Formula, Space group, observed, Functional, Cell volume per atom [A^3/atom]
Cs2ReCl2F4, C2/m, -, r2SCAN+rVV10, 22.4
Li3BaAgS3, Pmm2, -, hybrid DFT (HSE06), 19.3
Li3Ru5Si2, R-3m, -, DFT (r2SCAN), 12.0
Tl₂CuFeO₅, "P-6m2, no. 187", -, DFT (r2SCAN), 13.7
Pa₂Au, "R-3m, no. 166", -, DFT-PBE, 23.6
BiB₃O₃S₃, "R3, no. 146", -, HSE06+D3, 17.2
FeF₂, "C2/m, no. 12", FeF2 (P42/mnm): volume = 12.17 Å³/atom (diffraction), r2SCAN+U, 12.1
NiZr4S8, C2/m, -, DFT (r2SCAN), 21.4